First-principles data

Within DFT (PBEsol), L12 Ga3Sc in Pm-3m (using the ScAl3 cell parameters) is found to have a resistivity ρ at 300 K of 12.9 μΩ cm.
hcp Re in P63/mmc (+1.5% biaxial strain in the (10-10) plane) was studied in DFT (PBEsol), where its resistivity ρ at 300 K equals 14.2 μΩ cm. As measured, unstrained Re (hexagonal, P63/mmc) has a resistivity of 19.3 μΩ cm (298 K).
Mo3Nb in Cmmm was studied in DFT (PBEsol), where its resistivity ρ at 300 K equals 5.1 μΩ cm.
Within DFT (r2SCAN), B2 MgAg in Pm-3m is found to have a resistivity ρ at 300 K of 3.8 μΩ cm. In the lab, it shows a resistivity of 4.873 μΩ cm.
palladium was studied in DFT (r2SCAN), where its resistivity ρ at 300 K equals 9.7 μΩ cm. In the lab, it shows a resistivity of 10.8 μΩ cm (fcc, 273 K).
Within DFT (PBEsol), shandite-type Sn2Ni3S2 is found to have a resistivity ρ at 300 K of 42.7 μΩ cm. Experimentally, Sn2Ni3S2 (R-3m) has a resistivity of 40 μΩ cm (polycrystal, 98% dense, 300 K, Linseis LSR3-800).
Within DFT (PBEsol), In3N2P in P3m1 (remark: doubtful) is found to have a resistivity ρ at 300 K of 47.2 μΩ cm.
Within DFT (PBEsol), AlCu3 in Pm-3n is found to have a resistivity ρ at 300 K of 12.4 μΩ cm.
B2 OsTi in Pm-3m was studied in DFT (r2SCAN), where its resistivity ρ at 300 K equals 4.3 μΩ cm.
AlNi2Ti in Fm-3m was studied in DFT (PBEsol), where its resistivity ρ at 300 K equals 45.1 μΩ cm.
Within DFT (PBEsol), hcp Sc in P63/mmc (-3% uniaxial strain along [0001]) is found to have a resistivity ρ at 300 K of 35.5 μΩ cm. Measurements on unstrained Sc (P63/mmc) find a resistivity of 61 μΩ cm (295 K).
φ-AgIn2 in I4/mcm (+1% biaxial strain in the (001) plane) was studied in DFT (r2SCAN), where its resistivity ρ at 300 K equals 14.2 μΩ cm.